Task: estimate the DFT (r2SCAN) result for tetragonal LiMnSe2 (I-42d, no. 122).
Answer: volume 23.8 Å³ per atom

Q: What does DFT (PBE) give for orthorhombic SrMgGe (Pnma, no. 62)?
A: The volume is 26.2 Å³ per atom.

Task: estimate the DFT (r2SCAN) result for hexagonal CaAuP (P-6m2, no. 187).
Answer: volume 21.0 Å³ per atom
As measured, CaAuP (P63/mmc) has a volume of 20.47 Å³/atom (diffraction).

Task: estimate the DFT (PBE) result for orthorhombic Ta4VB4 (Immm, no. 71).
Answer: volume 11.7 Å³ per atom

Q: What does DFT (r2SCAN) give for jadeite (NaAlSi2O6)?
A: The volume is 10.1 Å³ per atom.
When it is measured, the volume is 10.02 Å³/atom (2 K, diffraction).

Q: What does r2SCAN+U give for monoclinic LiMn5O8 (C2/m, no. 12)?
A: The volume is 10.5 Å³ per atom.

Task: estimate the DFT (r2SCAN) result for CaUO4 (Cmmm) (no spin).
Answer: volume 14.8 Å³ per atom

Q: What does DFT (r2SCAN) give for orthorhombic GeO2 (Cmc21, no. 36)?
A: The volume is 20.7 Å³ per atom.
In experiments on GeO2 (P42/mnm), the volume is 9.21 Å³/atom (diffraction).

Q: What does DFT (r2SCAN) give for orthorhombic CaW2O7 (Cmc21, no. 36)?
A: The volume is 12.5 Å³ per atom.

Q: What does DFT (PBE) give for cubic Rh3SnB (Pm-3m, no. 221)?
A: The volume is 14.2 Å³ per atom.

Task: estimate the DFT (PBE) result for tetragonal Ge2VO6 (P42/mnm, no. 136).
Answer: volume 9.8 Å³ per atom

Q: What does DFT (r2SCAN) give for hexagonal ScMnC2 (P63/mmc, no. 194)?
A: The volume is 10.6 Å³ per atom.